Calculated properties

Compound & Space group & Case & observed & Functional & Remark & Calculated energy band gap [eV] \\
\hline
NiPt & R-3m & +1.2% uniaxial strain along [0001] & unstrained Pt0.5Ni0.5 (alloy, disordered fcc, Fm-3m): band gap 0 eV (a metal, no gap) & DFT-LDA & - & 0.00 \\
orthorhombic Sb2Se3 & - & (100)-plane biaxial strain: -2.25%, cell clamped out of plane & unstrained Sb2Se3 (orthorhombic, Pnma): band gap 1.2 eV & r2SCAN+D4 & doubtful: the k-points may have missed a band edge, or a crossing of bands & 1.04 \\
CsRbH2 & R-3m & - & - & r2SCAN+D3(BJ) & - & 2.82 \\
ordered Ge0.5Si0.5O2 & P2_1/c & +0.5% [100] uniaxial strain & - & DFT-LDA & - & 2.73 \\
rock-salt AlN & - & - & AlN (hexagonal): band gap 6.2 eV (300 K, direct) & hybrid DFT (HSE06) & - & 6.00 \\
TaHf2VC2 & Cm & at the lattice parameters of TaNb2VC2 & - & DFT (PBEsol) & - & 0.00 \\
AlBN2 & P3m1 & pressure: 8 GPa & - & DFT (PBE) & - & 4.13 \\
InGaPAs & Pmm2 & - & - & DFT (r2SCAN) & - & 0.73 \\
CsRbAgBiCl6 & F-43m & - & - & hybrid DFT (HSE06) & - & 2.78 \\
HfTiO4 & P21212 & +3% shear strain between [100] and [010] & HfTiO4 (orthorhombic, Pbcn): optical gap 3.42 eV (nanostructure, nanocrystalline sputtered film, allowed indirect transition, optical transmission) & hybrid DFT (HSE06) & - & 4.29 \\
NiAsSe & Immm & - & - & vdW-DF-C09 & - & 0.00 \\
Au6CdZrSe6 & R3 & at 6 GPa & - & HSEsol & - & 0.47 \\
gamma′-Fe2Ni2N & - & under biaxial strain of +1.2% in the (001) plane & - & DFT (PBE) & - & 0.00 \\
Rb2KAsF6 & Fm-3m & +2.25% shear strain between [001] and [110] & - & DFT (r2SCAN) & - & 4.96 \\
MoSSe & P-3m1 & P-3m1 order with 10% unlike pairs & MoSSe (P3m1): optical gap 1.68 eV (film, 1 layer, photoluminescence) & DFT (PBEsol) & - & 0.51 \\
In4PbSi & R3m & - & - & r2SCAN+rVV10 & - & 0.00 \\
α-Rh2O3 & - & (0001)-plane biaxial strain: +1.6%, cell clamped out of plane & unstrained Rh2O3 (I, R-3c): band gap 1.4 eV & HSE06@PBE & - & 1.82 \\
ordered Mo0.375W0.625N & C2/m & +1.2% [001] uniaxial strain & - & TPSS & - & 0.00 \\
Mo3ReS8 & Pmm2 & -3% biaxial strain in the (010) plane & - & optB86b-vdW & - & 0.00 \\
ZnS & P6_3mc & relaxed from P63mc polymorph 1 & ZnS (phase not stated): band gap 3.54 eV (298 K) & HSE06@PBE & - & 3.32 \\
RuO4 & P-43n & under biaxial strain of -1.2% in the (111) plane & - & rev-vdW-DF2 & - & 2.32 \\
FeRu & P4/mmm & +1% [100] uniaxial strain & - & PBE+D2 & doubtful & 0.00 \\
La2CuTiO6 & Fm-3m & - & - & DFT (PBEsol) & - & 0.00 \\
ordered MgS0.8Se0.2 & R3m & - & - & vdW-DF-cx & - & 2.85 \\
rhombohedral WS2 & - & under biaxial strain of +2% in the (10-10) plane & unstrained WS2 (3R, R3m): optical gap 2.07 eV & GW (G₀W₀@PBE) & - & 1.48 \\
BaPbZr2O6 & Pmm2 & under biaxial strain of +3% in the (001) plane & - & rSCAN & - & 3.67 \\
ZrGeO4 & P-42_1m & - & - & hybrid DFT (HSE06) & - & 4.04 \\
Mo2S3Se & P21/m & +1% uniaxial strain along [010] & Mo2S3Se (alloy, P63/mmc): optical gap 1.79 eV (1 layer, photoluminescence) & PBE0@PBE & - & 1.84 \\
CsLiSnN2 & P-4m2 & - & - & GW (G₀W₀@PBE) & - & 1.17 \\
ordered Ga1.5Al0.5O3 & Cm & (100)-plane biaxial strain: -2.4%, cell clamped out of plane & Ga1.5Al0.5O3 (alloy, monoclinic beta, C2/m): band gap 5.15 eV (film, XPS energy loss onset) & HSE06@PBE & - & 4.64 \\
B1 LiCl & - & -1% [111] uniaxial strain & unstrained LiCl (Fm-3m): band gap 9.5 eV (approximate, exciton absorption not clearly separated, optical absorption) & hybrid DFT (HSE06) & - & 7.62 \\
AgCo2Ni & Pmm2 & - & - & DFT (PBE) & - & 0.00 \\